[r²SCAN+rVV10] WO3 (Pnma, no. 62): V/N = 12.2 Å3/atom [measured: WO3 (P21/c): volume 13.24 Å³/atom (diffraction)]